ZnCu2WO4 [P4/mmm] / rev-vdW-DF2 / DOS within ~0.2 eV of E_F: 0.513 states/eV per atom
YCl3, two-dimensional structure, -1.5% biaxial strain in its plane / DFT (PBE) / calculated direct band gap: 5.028 eV
β-Mg3As2 [P-3m1] / PET-OMat-S (machine-learned potential) / elastic stiffness coefficient c44: 22.59 GPa / ν_H: 0.319 / longitudinal wave velocity of the polycrystalline aggregate: 4.892 km/s / transverse sound velocity v_t of the polycrystalline aggregate: 2.521 km/s / Debye temperature Θ_D from the average sound velocity: 301.9 K
GeSb2Se2Te2 [I-4m2] / SevenNet-0 (machine-learned potential) / enthalpy of formation: -0.09 eV/atom
CoNiGeSi [No. 99], on the lattice of PtNiGeSi / DFT (PBEsol) / mean distance to the closest neighbouring atom: 2.440 Å / ⟨d⟩ from the Co site to its 6 NNs: 2.473 Å
Hf2NbTi2C5 [No. 44] / r2SCAN meta-GGA / volume: 11.3 Å3/atom
ZrO2 [No. 29], +1% biaxial strain in the (001) plane, other dimensions held / DFT (PBEsol) / lowest zone-centre optic mode frequency (negative when imaginary): 119.8 cm-1
Na6Cl5I [No. 65], +0.5% biaxial strain in the (001) plane / DFT (PBE) / calculated direct band gap: 4.703 eV
ordered Ge0.75Si0.25O2 [No. 148], +1.6% uniaxial strain along [1-100] / PBE+D3(BJ) / m_e*: 0.20 m_e
Co [Fm-3m] / DFT (PBE) / volume: 11.0 Å3/atom; vs observed: volume 11.13 Å³/atom (diffraction)
SnWO5 [No. 26], -1% uniaxial strain along [001] / MACE-MPA-0 (machine-learned potential) / volume: 17.1 Å3/atom
HfZrGe2O8 [I-4], +2% biaxial strain in the (100) plane / DFT (PBE) / volume: 10.9 Å3/atom
cubic Li3Bi, -1.2% biaxial strain in the (001) plane / PBE+D3(BJ) / calculated energy band gap: 0.36 eV; vs observed: unstrained Li3Bi (Fm-3m): band gap 0.7 eV (thermal gap)
HgBi2TiO6 [No. 99] / B3LYP / calculated direct band gap: 3.703 eV
Pb3V2O7 [No. 139] / LAK (remark: doubtful: it includes the strain energy of another functional's geometry) / enthalpy of formation: -1.99 eV/atom
HfSi3C2Ge2 [P3m1] / DFT (PBE) / volume: 15.0 Å3/atom
C54 TiSi2 [No. 70] / r2SCAN meta-GGA / longest Si–neighbour distance in the first coordination sphere: 2.793 Å
ordered GaP0.5As0.5 [No. 115] / DFT (PBE) / direction-averaged hole mass m_h (harmonic mean): 0.116 m_e
Co6HfZr2Si6 [No. 12], +2% biaxial strain in the (100) plane / SevenNet-l3i5 (machine-learned potential) / strain energy per atom: 7.969 meV per atom / mean in-plane stress (negative in compression): 4.660 GPa
Li3V3S5Se [Cm], +0.75% biaxial strain in the (001) plane / DFT (PBE) / calculated energy band gap: 0.00 eV
SrSnBr4 [P4/nmm] / rVV10 (remark: without LO-TO splitting) / highest-frequency Γ mode without LO–TO splitting: 176 cm-1
ordered TlInI0.5Cl0.5Br [No. 99] / PW91 (remark: doubtful: it includes the strain energy of another functional's geometry) / enthalpy of formation: -0.78 eV/atom
Na2CoGaO4 [C2/m] / PET-OMat-S+D3(BJ) (machine-learned potential) / lowest zone-centre optic mode frequency (negative when imaginary): 181.7 cm-1
W3Mo5N8 [P3m1], +3% biaxial strain in the (0001) plane / PET-OMat-S (machine-learned potential) / strain energy per atom: 27.87 meV per atom / mean in-plane stress (negative in compression): 14.01 GPa
wurtzite MgTe [No. 186], at 3 GPa / MACE-MPA-0 (machine-learned potential) / volume: 32.1 Å3/atom; vs observed: MgTe (P63mc) at ambient pressure: volume 32.42 Å³/atom (diffraction)
Cs3TiF7 [No. 127], +2.4% biaxial strain in the (001) plane, other dimensions held / DFT (PBE) / mean distance to the closest neighbouring atom: 2.344 Å / minimum distance from Ti to its nearest neighbors: 1.893 Å / longest Ti–neighbour distance in the first coordination sphere: 1.895 Å
MgCd3Cu2O6 [P3m1] / revTPSS (remark: doubtful: it includes the strain energy of another functional's geometry) / enthalpy of formation: -0.99 eV/atom
LiNbO3 [No. 15] / DFT (PBE) / cell parameter a: 5.626 Å / unit cell dimension b: 8.845 Å / unit-cell parameter c: 9.961 Å / mass density: 3.967 g/cm^3 / mean distance to the closest neighbouring atom: 1.944 Å / conventional unit-cell parameter β: 92.73 °; vs observed: LiNbO3 (trigonal 3m, R3c): density 4.64 g/cm³ (single crystal)
ordered Ga0.25Al0.75N [No. 115], at 5 GPa / HSE06@PBE / calculated energy band gap: 4.54 eV; vs observed: Ga0.25Al0.75N (alloy, P63mc): band gap 5.2 eV (film, doped, 295 K, photoluminescence)
Pb3SSeTe [I4mm] / RPBE / calculated direct band gap: 1.004 eV
Fe3Cd9Si [No. 194] / DFT (PBE) / largest local magnetic moment (spin contribution): 2.240 μB
CdZn2Sb2 [No. 164] / r2SCAN meta-GGA / volume: 24.1 Å3/atom